{"compound": "UEu2K4Ge4O16", "space_group": "#2", "method": "r2SCAN", "V/N [Å³ per atom]": 16.4, "experimental value": "volume 16.24 Å³/atom (296 K, diffraction)"}